compound	symmetry	system	experiment	theory	remark	result
C4H10N2S4	P21/c	+1.5% shear strain between [010] and [001]	-	r²SCAN+D4	-	calculated lowest direct band-gap energy E$_{dir}$ 0.872 eV
Zn8SeTe7	R3m	-	-	hybrid DFT (HSE06)	-	calculated lowest direct band-gap energy E$_{dir}$ 1.708 eV
antifluorite K$_2$SnCl$_6$	-	-	-	PBEsol+D3(BJ)	-	calculated lowest direct band-gap energy E$_{dir}$ 2.357 eV
β-CuCNS	R3m, rhombohedral	-1.6% [11-20] uniaxial strain	CuCNS (rhombohedral beta-CuCNS, R3m): smallest direct gap 3.84 eV (film, UV-vis absorption)	GLLB-SC	-	calculated lowest direct band-gap energy E$_{dir}$ 4.240 eV
C$_{22}$H$_{18}$Cl$_2$N$_2$Pd	P-1, triclinic	under 4 GPa pressure	-	HSE06+D3(BJ)	-	calculated lowest direct band-gap energy E$_{dir}$ 3.618 eV
InSeCl$_7$	P1, triclinic	-	-	GW (G0W0 from r²SCAN)	-	calculated lowest direct band-gap energy E$_{dir}$ 5.330 eV
KInBr$_3$ (potassium indium bromide)	R-3, rhombohedral	constrained to the KInCl$_3$ lattice	-	DD-PBE0	-	calculated lowest direct band-gap energy E$_{dir}$ 2.172 eV
ordered Ga$_{0.25}$Al$_{0.75}$P	Amm2, orthorhombic	-	-	MVS	-	calculated lowest direct band-gap energy E$_{dir}$ 2.147 eV
C$_6$H$_6$Br$_2$N$_2$O	P-1, triclinic	-	-	optB88-vdW	-	calculated lowest direct band-gap energy E$_{dir}$ 2.705 eV
GeH3Cl	Cmc21	at 1 GPa	-	r²SCAN+D3(BJ)	-	calculated lowest direct band-gap energy E$_{dir}$ 5.233 eV
C$_{16}$H$_{30}$Si$_2$	P-1, triclinic	under 2 GPa pressure	-	r²SCAN+D4	-	calculated lowest direct band-gap energy E$_{dir}$ 3.865 eV
orthorhombic perovskite CaTiO$_3$	-	-	smallest direct gap 3.5 eV (orthorhombic perovskite, Gamma-Gamma, approximate)	PBEsol+U	-	calculated lowest direct band-gap energy E$_{dir}$ 3.009 eV
ScWN$_3$ (scandium tungsten nitride)	Pmc2$_1$, orthorhombic	-	-	hybrid DFT (HSE06)	-	calculated lowest direct band-gap energy E$_{dir}$ 2.752 eV; 50th-percentile optical transition energy 5.777 eV
Zr$_2$HfS$_2$Se$_4$	P3m1, trigonal	-0.75% isotropic strain within the (0001) plane	-	rev-vdW-DF2	doubtful: the gap is so narrow that the bands may be crossed or inverted	calculated lowest direct band-gap energy E$_{dir}$ 0.838 eV
CoRh$_3$As$_4$S$_4$	R3, rhombohedral	-	-	DFT (r2SCAN)	-	calculated lowest direct band-gap energy E$_{dir}$ 1.539 eV
ordered Sr$_{0.5}$Ca$_{0.5}$Se$_2$	P4/nbm, tetragonal	constrained to the SrCaTe$_4$ lattice	-	evGW0@PBEsol	-	calculated lowest direct band-gap energy E$_{dir}$ 2.857 eV; 50th-percentile optical transition energy 6.511 eV
LuTaSe$_4$ (lutetium tantalum selenide)	P2/c, monoclinic	under 2 GPa pressure	-	HSE12s	-	calculated lowest direct band-gap energy E$_{dir}$ 1.197 eV
InGaZnO$_4$ (indium gallium zinc oxide)	R3m, rhombohedral	+4.5% shear deformation between [11-20] and [1-100]	unstrained InGaZnO4 (R-3m): band gap 3.5 eV (single crystal)	mBJ	-	calculated lowest direct band-gap energy E$_{dir}$ 2.888 eV
ordered Mg$_{0.5}$Cd$_{0.5}$Se$_{0.25}$Te$_{0.75}$	Amm2, orthorhombic	-	-	hybrid DFT (HSE06)	-	calculated lowest direct band-gap energy E$_{dir}$ 2.042 eV; 50th-percentile optical transition energy 5.610 eV
ordered Mg$_{0.5}$Hg$_{0.25}$Zn$_{0.25}$S	Cm, monoclinic	-	-	r²SCAN0	-	calculated lowest direct band-gap energy E$_{dir}$ 3.308 eV
K$_2$HgSiTe$_4$	I-42m, tetragonal	+0.75% [001] uniaxial strain	-	PBE0	-	calculated lowest direct band-gap energy E$_{dir}$ 2.359 eV; strain-induced change in total energy 0.205 meV atom⁻¹; applied uniaxial stress (σ > 0 for tension) 0.382 GPa
C$_6$H$_3$Cl$_3$	C2/c, monoclinic	-2.4% isotropic strain within the (001) plane	-	HSE06+D3	-	calculated lowest direct band-gap energy E$_{dir}$ 4.882 eV; strain-induced change in total energy 0.765 meV atom⁻¹; avg. in-plane stress (+ = tension) -0.374 GPa
SiO2	P6222	-	SiO2 (P42/mnm): optical gap 8.75 eV (single crystal, 290 K, optical absorption threshold)	hybrid DFT (HSE06)	-	calculated lowest direct band-gap energy E$_{dir}$ 7.693 eV
Fr$_2$NiH$_4$ (francium nickel hydride)	I4/mmm, tetragonal	under 3 GPa pressure	-	hybrid DFT (HSE06)	-	calculated lowest direct band-gap energy E$_{dir}$ 2.845 eV; 50th-percentile optical transition energy 9.483 eV